First-principles data

compound	space group	system	expt.	method	remark	result
TaHfW$_{4}$ intermetallic	C2/m	-	-	r2SCAN	-	ρ$_{calc}$ 17.85 g/cm^3; mean nearest-neighbour (NN) spacing 2.752 Å; unit cell dimension a 10.37 Å; cell parameter along the b axis 3.212 Å; unit cell dimension c 6.434 Å; lattice parameter β (conventional cell) 108.1 deg
KTlBr2	R-3m	-	-	HSE06	-	ρ$_{calc}$ 4.418 g/cm^3; mean nearest-neighbour (NN) spacing 3.346 Å; unit cell dimension a 4.744 Å; unit cell dimension c 23.33 Å; avg. NN distance at the Br site (6 neighbors) 3.359 Å
Mn$_{3}$AgAl$_{4}$ intermetallic	Pmmm	-	-	PBEsol	-	ρ$_{calc}$ 6.014 g/cm^3; mean nearest-neighbour (NN) spacing 2.525 Å; unit cell dimension a 2.913 Å; cell parameter along the b axis 4.247 Å; unit cell dimension c 8.493 Å; avg. NN distance at the Ag site (14 neighbors) 2.784 Å
Y$_{2}$SeO$_{6}$	I-42m	-	-	HSE06	-	ρ$_{calc}$ 4.847 g/cm^3; mean nearest-neighbour (NN) spacing 1.911 Å; unit cell dimension a 4.029 Å; unit cell dimension c 14.89 Å; avg. NN distance at the Se site (4 neighbors) 1.630 Å
ScGa$_{2}$AlN$_{4}$ (scandium gallium aluminum nitride)	I-4	-	-	r2SCAN	-	ρ$_{calc}$ 4.665 g/cm^3; mean nearest-neighbour (NN) spacing 1.940 Å; unit cell dimension a 4.563 Å; unit cell dimension c 9.143 Å; avg. NN distance at the Sc site (4 neighbors) 2.079 Å
Hf3Cu	Pm-3m	-	-	r2SCAN	-	ρ$_{calc}$ 12.98 g/cm^3; mean nearest-neighbour (NN) spacing 3.003 Å; unit cell dimension a 4.247 Å; avg. NN distance at the Hf site (12 neighbors) 3.003 Å
InB$_{3}$PBi$_{3}$	Pmm2	-	-	r2SCAN	-	ρ$_{calc}$ 7.862 g/cm^3; mean nearest-neighbour (NN) spacing 2.287 Å; unit cell dimension a 3.627 Å; cell parameter along the b axis 8.645 Å; unit cell dimension c 5.424 Å
rock-salt SnS	Fm-3m	-	a = 5.8 Å (diffraction); SnS (Pnma): density = 5.27 g/cm³	r2SCAN	-	ρ$_{calc}$ 5.106 g/cm^3; mean nearest-neighbour (NN) spacing 2.905 Å; unit cell dimension a 5.810 Å; avg. NN distance at the Sn site (6 neighbors) 2.905 Å
MoSnSSe$_{3}$	Cm	-	-	r2SCAN+rVV10	-	ρ$_{calc}$ 5.606 g/cm^3; mean nearest-neighbour (NN) spacing 2.515 Å; unit cell dimension a 13.46 Å; cell parameter along the b axis 3.564 Å; unit cell dimension c 6.730 Å; lattice parameter β (conventional cell) 117.4 deg
BaSrScSbO$_{6}$	R3	-	-	HSE06	-	ρ$_{calc}$ 6.009 g/cm^3; mean nearest-neighbour (NN) spacing 2.145 Å; unit cell dimension a 5.758 Å; unit cell dimension c 14.08 Å; avg. NN distance at the Sb site (6 neighbors) 1.983 Å
Sn$_{2}$Mg$_{3}$S$_{4}$Se	R3m	-	-	r2SCAN	-	ρ$_{calc}$ 3.202 g/cm^3; mean nearest-neighbour (NN) spacing 2.546 Å; unit cell dimension a 4.054 Å; unit cell dimension c 56.58 Å; avg. NN distance at the Sn site (4 neighbors) 2.826 Å
In3Sb2Te	P63/mmc	-	-	r2SCAN	-	ρ$_{calc}$ 6.843 g/cm^3; mean nearest-neighbour (NN) spacing 3.047 Å; unit cell dimension a 4.301 Å; unit cell dimension c 21.68 Å; avg. NN distance at the In site (6 neighbors) 3.072 Å
Zr$_{7}$Mo intermetallic	I4/mmm	-	-	r2SCAN	-	ρ$_{calc}$ 6.977 g/cm^3; mean nearest-neighbour (NN) spacing 2.999 Å; unit cell dimension a 4.931 Å; unit cell dimension c 14.38 Å; mean radius of the first coordination shell around the zirconium site 3.205 Å
MgSc2S4	R-3m	-	-	HSE06+D3	-	ρ$_{calc}$ 2.401 g/cm^3; mean nearest-neighbour (NN) spacing 2.419 Å; unit cell dimension a 3.985 Å; unit cell dimension c 36.58 Å; avg. NN distance at the Sc site (4 neighbors) 2.439 Å
Pb$_{4}$Si$_{7}$C	P3m1	-	-	r2SCAN	-	ρ$_{calc}$ 5.817 g/cm^3; mean nearest-neighbour (NN) spacing 2.432 Å; unit cell dimension a 4.093 Å; unit cell dimension c 20.41 Å; mean radius of the first coordination shell around the lead site 2.593 Å
Er$_{2}$Pt$_{2}$In intermetallic	P4/mbm	-	-	PBEsol	-	ρ$_{calc}$ 13.15 g/cm^3; mean nearest-neighbour (NN) spacing 2.842 Å; unit cell dimension a 7.562 Å; unit cell dimension c 3.708 Å; avg. NN distance at the Er site (6 neighbors) 2.907 Å
BaCu2GeS4	I-42m	-	BaCu2GeS4 (trigonal): density = 4.432 g/cm³ (single crystal, calculated from X-ray cell)	HSE06	-	ρ$_{calc}$ 4.451 g/cm^3; mean nearest-neighbour (NN) spacing 2.379 Å; unit cell dimension a 6.399 Å; unit cell dimension c 8.479 Å; avg. NN distance at the Ba site (4 neighbors) 3.078 Å
FeCoB$_{2}$ (iron cobalt boride)	P2$_{1}$/m	P21/m configuration, 40% heteroatomic pairs	-	PBEsol	-	ρ$_{calc}$ 7.449 g/cm^3; mean nearest-neighbour (NN) spacing 1.968 Å
SnCdSeTe	P6$_{3}$mc	-	-	r2SCAN+rVV10	-	ρ$_{calc}$ 5.490 g/cm^3; mean nearest-neighbour (NN) spacing 2.754 Å; unit cell dimension a 4.256 Å; unit cell dimension c 16.88 Å; avg. NN distance at the Cd site (3 neighbors) 2.585 Å
HfTa2C	Cmmm	Cmmm order with 44% unlike pairs	-	r2SCAN	-	ρ$_{calc}$ 14.44 g/cm^3; mean nearest-neighbour (NN) spacing 2.185 Å; unit cell dimension a 4.666 Å; cell parameter along the b axis 8.855 Å; unit cell dimension c 6.147 Å
CaLaAgSe$_{3}$ (calcium lanthanum silver selenide)	P2$_{1}$/m	-	-	r2SCAN	-	ρ$_{calc}$ 5.338 g/cm^3; mean nearest-neighbour (NN) spacing 2.849 Å; unit cell dimension a 8.565 Å; cell parameter along the b axis 4.188 Å; unit cell dimension c 9.266 Å; lattice parameter β (conventional cell) 101.3 deg
SnAu intermetallic	Pm-3m	-	SnAu (NiAs type, P63/mmc): density = 11.6 g/cm³	PBEsol	-	ρ$_{calc}$ 12.41 g/cm^3; mean nearest-neighbour (NN) spacing 3.016 Å; unit cell dimension a 3.483 Å; minimum distance from Au to any other atom 3.016 Å
Ga$_{5}$N$_{2}$PSb$_{2}$	R3m	under 7.5 GPa	-	r2SCAN	-	ρ$_{calc}$ 6.359 g/cm^3; mean nearest-neighbour (NN) spacing 2.205 Å; minimum first-shell distance around P 2.302 Å; first-shell P bond distance (max.) 2.490 Å; volumetric change -13.35 %
CaGa intermetallic	Pnma	-	-	r2SCAN	-	ρ$_{calc}$ 3.468 g/cm^3; mean nearest-neighbour (NN) spacing 2.860 Å; unit cell dimension a 8.115 Å; cell parameter along the b axis 4.305 Å; unit cell dimension c 6.021 Å; avg. NN distance at the Ga site (2 neighbors) 2.592 Å
SnReS$_{4}$ (tin rhenium sulfide)	Pmma	-	-	PBEsol	doubtful: the cells may differ in a second way, such as a distortion that only some of them made, so their differences needn't come from the stated change	ρ$_{calc}$ 6.115 g/cm^3; mean nearest-neighbour (NN) spacing 2.312 Å; unit cell dimension a 9.473 Å; cell parameter along the b axis 3.104 Å; unit cell dimension c 7.999 Å
AuAgGe$_{4}$P$_{4}$	P2/c	-	-	PBEsol	-	ρ$_{calc}$ 6.327 g/cm^3; mean nearest-neighbour (NN) spacing 2.367 Å; unit cell dimension a 6.381 Å; cell parameter along the b axis 3.941 Å; unit cell dimension c 16.09 Å; lattice parameter β (conventional cell) 111.1 deg
VHfTaS$_{6}$ (vanadium hafnium tantalum sulfide)	R3	-	-	rev-vdW-DF2	-	ρ$_{calc}$ 5.671 g/cm^3; mean nearest-neighbour (NN) spacing 2.437 Å; unit cell dimension a 5.943 Å; unit cell dimension c 17.31 Å; avg. NN distance at the S site (3 neighbors) 2.466 Å
KInF$_{3}$ (potassium indium fluoride)	R3	-	-	HSE06	-	ρ$_{calc}$ 3.513 g/cm^3; mean nearest-neighbour (NN) spacing 2.248 Å; unit cell dimension a 6.385 Å; mean radius of the first coordination shell around the fluorine site 2.093 Å
Ni$_{3}$Sn$_{2}$In intermetallic	Cmcm	-	-	r2SCAN	-	ρ$_{calc}$ 8.542 g/cm^3; mean nearest-neighbour (NN) spacing 2.566 Å; unit cell dimension a 11.89 Å; cell parameter along the b axis 6.843 Å; unit cell dimension c 5.049 Å; avg. NN distance at the In site (6 neighbors) 2.646 Å
c-TiS$_{2}$	-	-2.4% strain applied along the [001] axis	unstrained TiS2 (hexagonal, P-3m1): density = 3.22 g/cm³	r2SCAN	-	ρ$_{calc}$ 3.180 g/cm^3; mean nearest-neighbour (NN) spacing 2.412 Å; minimum first-shell distance around S 2.412 Å; first-shell S bond distance (max.) 2.431 Å; mean strain normal to the load axis 0.782 %
PtCuAl intermetallic	Imma	-	-	PBEsol	-	ρ$_{calc}$ 11.94 g/cm^3; mean nearest-neighbour (NN) spacing 2.478 Å; unit cell dimension a 4.695 Å; cell parameter along the b axis 5.199 Å; unit cell dimension c 6.509 Å; avg. NN distance at the Pt site (16 neighbors) 2.867 Å
ZrNb$_{2}$VN$_{4}$ (zirconium niobium vanadium nitride)	P2/m	↑↓↑↓ spin stacking of (010) planes	-	r2SCAN	-	ρ$_{calc}$ 7.404 g/cm^3; mean nearest-neighbour (NN) spacing 2.189 Å